Calculated properties

With optB86b-vdW, we obtain for Ti2PNCl2 [P-3m1] a magnetic moment of 0.00 μB per atom.
With DFT (PBEsol), we obtain for TiPd3 [I4/mmm] a mean atomic volume of 14.5 Å3/atom. Measurements on TiPd3 (Pm-3m) find a volume of 13.94 Å³/atom (diffraction).
With r2SCAN meta-GGA, we obtain for Na5SrSnSb [R3m] an E_form of -0.46 eV per atom.
With r2SCAN meta-GGA, we obtain for OsSc4Cl4 [C2/c] an average LTC at room temperature excluding isotope scattering, from r2SCAN Boltzmann transport calculations of 2.78 W/m-K and a four-phonon contribution to the total scattering rate of heat-carrying phonons at room temperature (BTE, r2SCAN) of 5 %.
With HSE06 hybrid DFT, we obtain for Cu3TeS3Br [R3m] a calculated direct band gap of 2.09 eV, a ρ of 4.86 g/cm^3 and a decomposition energy ΔEd (compound minus competing phases) of 6 meV atom⁻¹.
Calculations on Heusler AlMnRh2 with r2SCAN meta-GGA yield a mean atomic volume of 13.6 Å3/atom.
Calculations on PdP4 [P21/c] with r2SCAN meta-GGA yield a calculated bandgap energy of 0.00 eV.
With r2SCAN meta-GGA, we obtain for BiBaPo2Te [P21/m] (wavelength: 633, thickness: 10) a colour coordinate b* of 8, a chroma in the L*a*b* color space of 9, a solar absorptivity of a planar surface of 39 %, a visible light transmittance of a film 10 nm thick of 59 %, an energy width of the hyperbolic regime of 1.12 eV and a difference in %R between polarizations (λ = 633 nm) of 41 points.